Crystal, Symmetry, System, Method, Calculated min. direct gap [eV], expt.
Ba1 Cd2 P2, "P-3m1, No. 164", (0001) in-plane biaxial strain of -1.6%, DFT-PBE, 0.783, "unstrained Ba1 Cd2 P2 (P-3m1): band gap 1.46 eV (powder, photoluminescence)"
SnO2, C2/c, -, DFT-PBEsol, 1.200, "SnO2 (P42/mnm): band gap 3.6 eV (300 K, optical)"
Al2 Ga2 In1 P6 Y1, "Cm, No. 8", -, DFT-PBEsol, 1.214, -
Cd2 Se1 Te2 Zn1, "P3m1, No. 156", "+1.5% biaxial strain in (0001), no Poisson relaxation", HSE06@PBE, 1.113, -